1. F6TiV (P312): HSE06 formation energy -3.46 eV/atom
2. BN (boron nitride) (P42/mnm): vdW-DF-cx volume 6.2 Å³/atom; vs experiment: BN (F-43m): volume 5.91 Å³/atom (diffraction)
3. Mg2(OH)3Br (R-3m): PBE volume 12.0 Å³/atom
4. AlCuTe4Zn2 (I-4): r2SCAN formation energy -0.49 eV/atom
5. alpha-titanium nitride bromide: the Wannier-Mott model (on r²SCAN's masses and permittivity) calculated binding energy of the exciton that the optical gap counts 0.06 eV
6. Br6OsRe (P-31m): r2SCAN largest atomic moment 1.64 μB, magnetisation 0.00 T, lead of parallel spins over the best other order -59 meV per magnetic atom
7. As8Cl2S9 (P1): r²SCAN+rVV10 calculated band gap 1.86 eV
8. B2LiNO2 (Cc): r2SCAN density 3.06 g/cm³, cohesive energy 6.08 eV/atom
9. Cl2Ir2OsZr4 (P-4m2): PBE density 8.75 g/cm³, energy above competing phases 95 meV/atom, cohesive energy 6.63 eV/atom, states at Fermi level 0.52 per eV per atom
10. AgAu2Bi2K3 (C2/m): r²SCAN+rVV10 shear modulus 5 GPa, Young's modulus 14 GPa
11. Ca2NI (R-3m): r²SCAN+rVV10 net magnetic moment 0.00 μB/atom
12. Rb2TiN2 (Ibam): r²SCAN+rVV10 shear modulus 16 GPa, Young's modulus 42 GPa
13. Cl4O2Ru2Sn (C2/m): r2SCAN density 4.78 g/cm³, energy above competing phases 251 meV/atom, cohesive energy 3.80 eV/atom
14. perovskite caesium cadmium fluoride: DD-r²SCANH with spin-orbit coupling calculated band gap 8.20 eV
15. Cu3Sb4O6F6 (I23): PBE largest atomic moment 0.69 μB, magnetisation 0.12 T, size of the spin polarisation at Fermi level 27 %, lead of parallel spins over the best other order 8 meV per magnetic atom
16. Cl4FeTl (Pmn21): PBE calculated least direct gap 1.39 eV